Calculated properties

Formula & Symmetry & Case & experimental value & Method & Remark & Result \\
\hline
C15 TaV2 & Fd-3m & at 2 GPa & - & DFT-r2SCAN & doubtful & intrinsic resistivity at 300 K 110.2 uOhm cm \\
Hf2TiNbN4 & I-4m2 & - & - & DFT-PBEsol & - & incompressibility 295 GPa \\
rock-salt ZrC & Fm-3m, No. 225 & under 4 GPa & - & DFT-PBE & - & average DOS within approximately ±0.2 eV of the Fermi level 0.152 states/eV per atom; mean Fermi speed 5.620 10⁵ m/s \\
Au2AgSn & P-6m2 & - & - & DFT-r2SCAN & - & average DOS within approximately ±0.2 eV of the Fermi level 0.452 states/eV per atom; mean Fermi speed 8.486 10⁵ m/s; intraband plasma frequency ωp (isotropic average) 7.249 eV; in-plane Drude plasma frequency 7.208 eV; c-axis unscreened plasma energy 7.330 eV; direction-averaged ρλ 9.673 10⁻¹⁶ Ω m² \\
CrB-type CaSi & Cmcm, No. 63 & +1.6% isotropic strain within the (001) plane & - & DFT-PBEsol & - & lowest zone-centre optic mode frequency (negative when imaginary) 140.3 cm^-1; electron-phonon coupling constant λ 0.276; electron mean free path λ (300 K) 8.132 nm \\
NbCo2Al & P4/mmm, No. 123 & - & - & SevenNet-0 (machine-learned potential) & - & incompressibility 223 GPa \\
In2AlN3 & P-3m1, No. 164 & - & - & DFT-PBEsol & - & single-crystal elastic constant C33 421.5 GPa; single-crystal elastic constant C44 111.2 GPa; ν_VRH 0.255; polycrystalline longitudinal sound velocity 6.950 km s⁻¹; transverse elastic wave velocity in the polycrystal 3.987 km s⁻¹; Debye temperature from elastic constants 590.1 K \\
B2 SbIn & - & - & SbIn (F-43m): volume = 33.85 Å³/atom (diffraction) & PET-OMAD-S (machine-learned potential) & - & volume 25.9 Å3/atom \\
CaCo2Ge2 & I4/mmm, No. 139 & - & - & PET-OMAD-S (machine-learned potential) & - & polycrystalline shear modulus in the Voigt-Reuss-Hill approximation 62.90 GPa; Young's modulus (Voigt–Reuss–Hill average) 157.3 GPa; single-crystal elastic constant C11 185.8 GPa; single-crystal elastic constant C12 71.01 GPa; single-crystal elastic constant C13 69.94 GPa; single-crystal elastic constant C33 156.6 GPa \\
TiCuAl2 & R3m, No. 160 & - & - & PET-OMAD-S (machine-learned potential) & without LO-TO splitting & maximum zone-center phonon frequency (no LO-TO splitting) 324 cm^-1 \\
rock-salt SrS & - & - & - & DFT-PBE & - & average electron effective mass 0.40 m_0 \\
In3Sb2As & P3m1, No. 156 & - & - & PW91 & doubtful & average DOS within approximately ±0.2 eV of the Fermi level 0.036 states/eV per atom \\
211 MAX phase V2AlC & - & under 6 GPa & V2AlC (211 MAX phase, P63/mmc) at ambient pressure: a = 2.914, c = 13.19 Å, density = 4.82 g/cm³ (theoretical density from lattice parameters) & DFT-PBEsol & - & lattice parameter a 2.849 Å; lattice constant c 12.90 Å; mass density 5.160 g/cc; mean nearest-neighbour distance 2.158 Å; shortest bond length from V to its first coordination sphere 1.985 Å; distance from V to its farthest first-shell neighbor 1.985 Å \\
TaV2B6 & R-3m & - & - & DFT-PBEsol & - & ΔEf -0.75 eV per atom \\
TiAl2 & I4/mmm, No. 139 & - & - & DFT-r2SCAN & - & ab-plane ρ × λ 12.38 10⁻¹⁶ Ω m²; ρλ product along [001] 14.96 10⁻¹⁶ Ω m² \\
antiperovskite Na3OCl & - & +1% isotropic strain within the (001) plane & - & HSE06@PBE & - & theoretical E_gap 3.66 eV \\
zinc-blende AlP & F-43m & at 1.5 GPa & - & DFT-r2SCAN & - & direction-averaged hole mass mh (harmonic mean) 0.362 m_0 \\
WTaCSi & Pmm2, No. 25 & - & - & PET-OMat-S (machine-learned potential) & - & ΔEf -0.04 eV per atom \\
rock-salt BaS & - & - & volume = 32.58 Å³/atom (diffraction) & DFT-PBEsol & - & volume 31.7 Å3/atom \\
ordered Sn0.5Si0.5O2 & I-4, No. 82 & - & - & DFT-PBEsol & - & single-crystal elastic constant C33 33.70 GPa; single-crystal elastic constant C44 12.68 GPa; ν_VRH 0.222; polycrystalline longitudinal sound velocity 3.351 km s⁻¹; transverse elastic wave velocity in the polycrystal 2.004 km s⁻¹; Debye temperature from elastic constants 252.6 K \\
ordered Na0.5Li1.5S & Pn-3m, No. 224 & - & - & DFT (LDA) & - & ΔEf -1.36 eV per atom \\
CsCl-type YAg & - & - & volume = 23.70 Å³/atom (diffraction) & DFT (LDA) & - & volume 22.2 Å3/atom \\
ordered Ge0.25Si0.75 & P3m1, No. 156 & +0.8% isotropic strain within the (0001) plane & - & DFT-HSE06 & - & theoretical minimum direct band gap 1.302 eV \\
α2-Ti3Al & - & under 1.5 GPa & - & DFT-PBEsol & without LO-TO splitting & maximum zone-center phonon frequency (no LO-TO splitting) 330 cm^-1 \\